Calculated properties

Crystal	Symmetry	System	Method	Result	measured
calcite-type ferrous carbonate	-	-	r²SCAN+U, at 300 K with vibrations	cell volume per atom 9.9 Å³/atom	volume = 9.76 Å³/atom (diffraction)
monoclinic copper diphosphide (CuP₂)	P2₁/c	-	DFT (r2SCAN)	cell volume per atom 16.0 Å³/atom	volume = 16.14 Å³/atom (diffraction)
2H-molybdenum diselenide	P6₃/mmc	-	r²SCAN+D3	ε∞ 13.0	electronic permittivity = 17.1 (2H, in the basal plane, infrared reflectivity)
Mg2GeSe4	Pnma	on the r2SCAN structure	r²SCAN0	computed energy band gap 3.33 eV	band gap = 2.02 eV (orthorhombic, single crystal)
rhombohedral Zn₂In₂S₅	R3m	-	SCAN	unit cell dimension a 3.871 Å; lattice constant c 45.683 Å	a = 3.85, c = 46.27 Å (diffraction)
paraelectric SbSI	Pnma	on the r2SCAN+rVV10 structure	r²SCAN with spin-orbit coupling, by independent particles and with the shift to HSE06's gap, at 589 nm	n 3.87; birefringence Δn 1.27	SbSI (phase not stated): refractive index = 3.2 (middle principal value)
cubic nickel(II) oxide (NiO)	Fm3̄m	-	vdW-DF3-opt2	ΔHf -0.77 eV per atom	formation enthalpy = -57.5 kcal/mol, or -1.25 eV/atom (298 K)
GaNb4S8	F-43m	-	revTPSS	cell volume per atom 19.2 Å³/atom	volume = 19.14 Å³/atom (293 K, diffraction)